Simulation summary

At the r2SCAN0 level, kamiokite (Mo3Fe2O8) shows a unit cell dimension a of 5.724 Å and a c lattice constant of 10.095 Å. Experimentally, it has a = 5.775, c = 10.064 Å (hexagonal polar, 1.7 K, neutron powder diffraction). At the LAK level, eta-Sn4Au (space group Ccce) shows a unit cell dimension a of 6.844 Å, a lattice constant b of 12.049 Å and a c lattice constant of 6.813 Å. In the lab, it shows a = 6.547, b = 11.757, c = 6.496 Å (X-ray diffraction, on the paper's own axes). At the HSEsol level, CuCs2Cl4 (space group Pnma) shows a unit cell dimension a of 9.736 Å, a lattice constant b of 7.552 Å and a c lattice constant of 12.220 Å. In experiments on CuCs2Cl4 (Pnma), a = 9.753, b = 7.609, c = 12.394 Å (powder XRD, on the paper's own axes). At the DFT-HSE06 level, AuCl3 (space group P21/c) shows a unit cell dimension a of 7.250 Å, a lattice constant b of 11.774 Å, a c lattice constant of 6.968 Å and a lattice parameter β of 115.51 deg. Experimentally, AuCl3 (P21/c) has a = 6.57, b = 11.04, c = 6.44 Å (X-ray cell quoted from Acta Cryst. 11, on the paper's own axes). At the optB86b-vdW level, SrMgF4 (space group P21) shows a unit cell dimension a of 7.504 Å, a lattice constant b of 16.968 Å, a c lattice constant of 7.822 Å and a lattice parameter β of 104.98 deg. At the revPBE level, Mo2Hf (space group Fd-3m) shows a unit cell dimension a of 7.605 Å. When it is measured, a = 7.545 Å (diffraction). According to revPBE, C14 Cr2Ti (space group P63/mmc) has a unit cell dimension a of 4.906 Å and a c lattice constant of 7.873 Å. Experimentally, it has a = 4.9, c = 7.927 Å (hexagonal, high-temperature form). According to rev-vdW-DF2, Ti6Na2O13 (space group C2/m) has a unit cell dimension a of 15.125 Å, a lattice constant b of 3.739 Å, a c lattice constant of 9.221 Å and a lattice parameter β of 98.83 deg. According to HSE06+D3, Eu2O6S (space group C2/c) has a unit cell dimension a of 13.693 Å, a lattice constant b of 4.147 Å, a c lattice constant of 8.033 Å and a lattice parameter β of 107.42 deg. According to vdW-DF-cx, cryolite-type YK3F6 (space group P21/c) has a unit cell dimension a of 6.319 Å, a lattice constant b of 6.604 Å, a c lattice constant of 10.944 Å and a lattice parameter β of 124.34 deg. Measurements on it find a = 6.338, b = 6.543 Å (single crystal, single-crystal X-ray diffraction, on the paper's own axes). At the RPBE level, YAB (YAl3(BO3)4) (space group R32) shows a unit cell dimension a of 9.419 Å and a c lattice constant of 7.407 Å. Experiment gives YAl3(BO3)4 (R32) a = 9.295, c = 7.243 Å (diffraction). At the BEEF-vdW level, Pd3Gd (space group Pm-3m) shows a unit cell dimension a of 4.189 Å. Experimentally, it has a = 4.085 Å (304 K, X-ray diffraction).